{"compound": "CoNiCuAl2", "space_group": "P3m1", "method": "DFT (r2SCAN)", "cell length a [Å]": 3.927, "cell length c [Å]": 4.849}
{"compound": "Al5 Cu2", "space_group": "R-3m", "method": "DFT (r2SCAN)", "cell length a [Å]": 2.775, "cell length c [Å]": 45.59}
{"compound": "Mo3 S4 Te4 W1", "space_group": "P-6m2", "method": "r²SCAN+rVV10", "cell length a [Å]": 3.339, "cell length c [Å]": 26.74}
{"compound": "L12 Fe3Ga", "space_group": "Pm-3m", "method": "DFT (r2SCAN)", "cell length a [Å]": 3.642, "measured": "a = 3.679 Å (diffraction)"}
{"compound": "In3 N7 Sc4", "space_group": "Immm", "system": "zinc at the indium position (site 2 of 2), 1 in 6", "method": "DFT (r2SCAN)", "cell length a [Å]": 3.236, "lattice parameter b [Å]": 4.546, "cell length c [Å]": 22.39, "mean dopant-site bond length (CN = 6) [Å]": 2.295, "ΔV/V (per-atom volumes) [%]": -1.293}
{"compound": "F6 Ga1 Nb1", "space_group": "P-1", "method": "DFT-PBEsol", "cell length a [Å]": 5.759, "lattice parameter b [Å]": 5.759, "theoretical density [g/cm^3]": 2.974, "average nearest-neighbor distance ⟨dNN⟩ [Å]": 1.989, "mean nearest-neighbour (NN) distance of niobium for a coordination number of 6 [Å]": 1.907}
{"compound": "S2 Sn1", "space_group": "I4_1/amd", "system": "iridium at the tin position, 1 in 8", "method": "DFT (r2SCAN)", "cell length a [Å]": 7.356, "cell length c [Å]": 10.39, "mean dopant-site bond length (CN = 6) [Å]": 2.376, "ΔV/V (per-atom volumes) [%]": -1.155}
{"compound": "Co3 Fe2 Pd3", "space_group": "P3m1", "method": "DFT-PBEsol", "cell length a [Å]": 2.646, "cell length c [Å]": 16.44, "theoretical density [g/cm^3]": 10.13, "average nearest-neighbor distance ⟨dNN⟩ [Å]": 2.485, "separation of the closest pair of atoms [Å]": 2.410}
{"compound": "Mo3Pd2N", "space_group": "P4132", "system": "C substituting for N, 1 in 4", "method": "DFT (r2SCAN)", "cell length a [Å]": 6.832, "mean dopant-site bond length (CN = 6) [Å]": 2.142, "ΔV/V (per-atom volumes) [%]": 0.361}
{"compound": "TaAlSi", "space_group": "P3212", "method": "DFT (r2SCAN)", "cell length a [Å]": 4.875, "cell length c [Å]": 6.739, "theoretical density [g/cm^3]": 8.475, "average nearest-neighbor distance ⟨dNN⟩ [Å]": 2.645, "separation of the closest pair of atoms [Å]": 2.642}
{"compound": "F3 O3 Te1 Tl3", "space_group": "R3", "system": "cadmium at the thallium position (next to 3 F and 3 O), 1 in 9", "method": "DFT (r2SCAN)", "cell length a [Å]": 6.129, "cell length c [Å]": 16.94, "mean dopant-site bond length (CN = 6) [Å]": 2.260, "ΔV/V (per-atom volumes) [%]": -3.936}
{"compound": "IrI3", "space_group": "C2/m", "method": "r²SCAN+rVV10", "cell length a [Å]": 6.824, "lattice parameter b [Å]": 11.82, "cell length c [Å]": 6.834, "theoretical density [g/cm^3]": 7.259, "average nearest-neighbor distance ⟨dNN⟩ [Å]": 2.670, "β (conventional cell) [°]": 108.0, "measured": "a = 6.802, b = 11.791 Å (single crystal, 298 K, single-crystal X-ray diffraction, on the paper's own axes), density 7.4 g/cm³ (monoclinic)"}
{"compound": "O6 Sr3 Ti2", "space_group": "I4/mmm", "system": "nitrogen at the oxygen position (next to 1 Ti), 8.33% N", "method": "DFT (r2SCAN)", "cell length a [Å]": 3.915, "cell length c [Å]": 20.12, "avg. dopant–NN distance [Å]": 1.801, "ΔV/V (per-atom volumes) [%]": 0.589}
{"compound": "O4 Ta1 V1", "space_group": "P2_1/c", "method": "hybrid DFT (HSE06)", "cell length a [Å]": 5.578, "lattice parameter b [Å]": 4.679, "cell length c [Å]": 5.575, "theoretical density [g/cm^3]": 7.397, "average nearest-neighbor distance ⟨dNN⟩ [Å]": 1.975, "β (conventional cell) [°]": 114.1}
{"compound": "C8 Hf7 Ti1", "space_group": "R-3m", "method": "DFT (r2SCAN)", "cell length a [Å]": 3.259, "cell length c [Å]": 63.70}
{"compound": "Co2 Ga1 Hf2 In1 Ir2", "space_group": "P-4m2", "system": "lead at the indium position, 1 in 4", "method": "DFT (r2SCAN)", "cell length a [Å]": 4.450, "cell length c [Å]": 6.331, "mean dopant-site bond length (CN = 8) [Å]": 2.791, "ΔV/V (per-atom volumes) [%]": 0.713}